Calculated properties

crystal; space group; case; functional; remark; result; expt.
rhombohedral GeTe; -; -; CHGNet 0.3.0 (machine-learned potential); -; volume per atom 27.2 Å³/atom; GeTe (Fm-3m): volume = 27.16 Å³/atom (diffraction)
rutile ZnF2; P42/mnm; +1% biaxial strain in the (001) plane; GGA-PBEsol; -; "strain energy 0.630 meV per atom; average of the two in-plane principal stresses (tension taken as positive) 1.308 GPa"; -
β-LiAl; -; +1.5% strain applied along the [111] axis; PW91; doubtful; Drude ħω_p (ab-plane component) 2.667 eV; -
Pt3In; Pm-3m; lattice fixed to that of Ag3In; r2SCAN meta-GGA; -; "density of states N(E) averaged over approximately E_F ± 0.2 eV 0.848 states/eV per atom; mean Fermi velocity ⟨v_F⟩ 3.644 10⁵ m/s; unscreened plasma energy averaged over polarisation directions 4.504 eV; ρ × λ (directional average) 10.12 10⁻¹⁶ Ω m²"; -
HfFeSi; Pnma; -; GGA-PBEsol; -; Debye temperature Θ_D from the average sound velocity 436.8 K; -
2H-SnS2; P-3m1; -; HSE06 hybrid DFT; -; calculated smallest direct gap 2.380 eV; smallest direct gap = 2.88 eV (CdI2 type, single crystal, forbidden direct transitions, optical absorption)
NbC; P-6m2; -; PBE+SOC; -; volume per atom 11.8 Å³/atom; NbC (Fm-3m): volume = 11.16 Å³/atom (diffraction)
body-centered cubic K; -; pressurized to 3 GPa; r2SCAN meta-GGA; -; "density of states N(E) averaged over approximately E_F ± 0.2 eV 0.629 states/eV per atom; mean Fermi velocity ⟨v_F⟩ 8.729 10⁵ m/s; unscreened plasma energy averaged over polarisation directions 4.838 eV; ρ × λ (directional average) 17.60 10⁻¹⁶ Ω m²"; K (Im-3m) at ambient pressure: plasma energy = 3.84 eV (300 K, extrapolated from infrared, Drude fit from infrared)
BeWO4; F-43m; -; SCAN; -; conduction-band effective mass 2.81 m_0; -
KNO3; R3m; -; GGA-PBEsol; -; "unit-cell edge length a 5.409 Å; unit-cell parameter c 9.010 Å; density 2.206 g cm⁻³; mean distance to the closest neighbouring atom 1.563 Å; minimum first-shell distance around O 1.259 Å; longest O–X distance (X = first-shell neighbor) 1.259 Å"; "a = 5.487, c = 9.156 Å (diffraction); KNO3 (saltpeter, Pnma): density = 2.11 g/cm³ (283.8 K)"
rock-salt RbBr; -; -; DFT-LDA; -; "VRH shear modulus G 8.43 GPa; E_VRH 21.86 GPa; C11 45.90 GPa; C12 3.83 GPa; C44 4.07 GPa"; shear modulus = 6.46 GPa (NaCl structure, polycrystal, 298 K, Voigt-Reuss-Hill average of single-crystal constants, from single-crystal elastic constants), Young's modulus = 16.71 GPa (NaCl structure, polycrystal, 298 K, Voigt-Reuss-Hill average of single-crystal constants, from single-crystal elastic constants), C11 = 38.63 GPa (4.2 K), C12 = 4.95 GPa (NaCl structure, single crystal, 298 K, adiabatic, ultrasonic), C44 = 3.8 GPa (NaCl type, single crystal, 298 K)
Ta3Sn; Pm-3n; -; WC; -; density of states N(E) averaged over approximately E_F ± 0.2 eV 1.171 states/eV per atom; -
2H-SiC; P6_3mc; +1.6% biaxial strain in (11-20), no Poisson relaxation; PBE+D4; -; "strain energy 9.066 meV per atom; average of the two in-plane principal stresses (tension taken as positive) 8.712 GPa"; -
TiVB2; P4/mmm; -; DFT-LDA; -; frequency of the lowest Γ-point optical mode (negative values denote imaginary frequencies) 248.1 cm-1; -
fcc Cu; -; +2.25% equibiaxial strain in (001); GGA-PBEsol; -; volume per atom 11.4 Å³/atom; unstrained Cu (Fm-3m): volume = 11.81 Å³/atom (diffraction)
face-centered tetragonal In; -; +1.5% [001]/[100] shear strain; GGA-PBEsol; doubtful: the k-mesh, or the interpolation on it, may be too coarse; "unscreened plasma energy averaged over polarisation directions 10.78 eV; ρ × λ (directional average) 6.933 10⁻¹⁶ Ω m²"; unstrained In (I4/mmm): plasma energy = 10.9 eV (unrestricted Drude plus two-Lorentz fit)
AuAlGa; F-43m; superlattice with 1/1 periodicity; PET-OMAD-S (machine-learned potential); -; K_0 95 GPa; -
cubic ReO3; Pm-3m; pressurized to 5 GPa; revPBE; -; volume per atom 13.3 Å³/atom; ReO3 (Pm-3m) at ambient pressure: volume = 13.02 Å³/atom (diffraction)
Ti2AgAl; P3m1; -; PET-MAD-S 1.6 (machine-learned potential); -; volume per atom 16.9 Å³/atom; -
wurtzite ZnSe; -; -; rSCAN; -; volume per atom 22.6 Å³/atom; volume = 22.39 Å³/atom (diffraction)
GaBNP; P3m1; +1.5% equibiaxial strain in (0001); CHGNet 0.3.0 (machine-learned potential); -; volume per atom 12.6 Å³/atom; -
TaNbP2; P4/mmm; -; PET-OMAD-S (machine-learned potential); -; "C44 27.13 GPa; Poisson's ratio (Hill) 0.365; longitudinal sound speed in the polycrystalline material 5.471 km/s; polycrystalline shear wave velocity 2.524 km/s; Debye temperature Θ_D from the average sound velocity 337.1 K"; -
Na2HgO2; I4/mmm; -4.5% equibiaxial strain in (001); GGA-PBEsol; -; K_0 66 GPa; -
cubic Na2S; -; pressurized to 1.5 GPa; HSE06 hybrid DFT; -; calculated smallest direct gap 3.714 eV; -